First-principles data

formula; space group; case; method; result; experiment
ordered Cd0.5Hg0.5O; P2_1/c, monoclinic; 2 + 2 superlattice; DFT (LDA); mean atomic volume 13.2 Å^3/atom; Cd0.5Hg0.5O (C2/m): volume = 15.04 Å³/atom (diffraction)
At2Sn; -; isolated sheet, two layers, turned 180°, At over Sn; DFT (LDA); adhesion energy between the two layers 0.148 J/m2; -